Computed values

When Cu<sub>4</sub>Na<sub>3</sub>O<sub>8</sub> in C2/m is calculated with r²SCAN, the average volume per atom is 11.9 Å3/atom.
We ran r2SCAN+rVV10 on Zr<sub>3</sub>O<sub>5</sub>Se in Pmmn and found that its average volume per atom is 13.0 Å3/atom.
When Sc<sub>2</sub>CaO<sub>4</sub> in Cmcm is calculated with r²SCAN, the average volume per atom is 11.8 Å3/atom. Experiment gives Sc2CaO4 (Pnma) a volume of 12.20 Å³/atom (diffraction).
We ran r2SCAN+U on Fe<sub>2</sub>LuO<sub>4</sub> in P2/m and found that its average volume per atom is 12.3 Å3/atom. As measured, Fe2LuO4 (R-3m) has a volume of 12.34 Å³/atom (diffraction).
When ZnNi<sub>2</sub>As<sub>2</sub> in I4/mmm is calculated with r2SCAN+rVV10, the average volume per atom is 14.6 Å3/atom.
When NiP<sub>2</sub>O<sub>6</sub> in C2/c is calculated with r2SCAN+U, the average volume per atom is 11.6 Å3/atom.
When SrMnC<sub>2</sub>O<sub>6</sub> in R-3c is calculated with r2SCAN+U, the average volume per atom is 12.2 Å3/atom.
We ran r2SCAN+U on Mn3Fe8O16 in Ama2 and found that its average volume per atom is 11.0 Å3/atom.
When GaSc<sub>2</sub>O<sub>4</sub> in Immm is calculated with r²SCAN, the average volume per atom is 12.3 Å3/atom.
We ran r²SCAN on Sr2Sc2O5 in Pbcm and found that its average volume per atom is 14.9 Å3/atom.
When Ta<sub>2</sub>Os<sub>2</sub>Mg<sub>3</sub>Rb<sub>7</sub>O<sub>12</sub>F<sub>9</sub> in P4/nmm is calculated with r²SCAN, the average volume per atom is 13.0 Å3/atom.
When Al<sub>2</sub>WAs<sub>4</sub> in Cm is calculated with r2SCAN+rVV10, the average volume per atom is 20.2 Å3/atom.
When Ti<sub>4</sub>YN<sub>5</sub> in P3 is calculated with r²SCAN, the average volume per atom is 11.0 Å3/atom.
We ran GGA-PBEsol on CrTi<sub>3</sub>Ge<sub>8</sub> in C222 and found that its average volume per atom is 15.1 Å3/atom.
We ran r²SCAN on ZrInMgN<sub>3</sub> in P6<sub>3</sub>mc and found that its average volume per atom is 12.7 Å3/atom.
When SnAl<sub>2</sub>ZnO<sub>5</sub> in C2/m is calculated with r2SCAN+rVV10, the average volume per atom is 11.3 Å3/atom.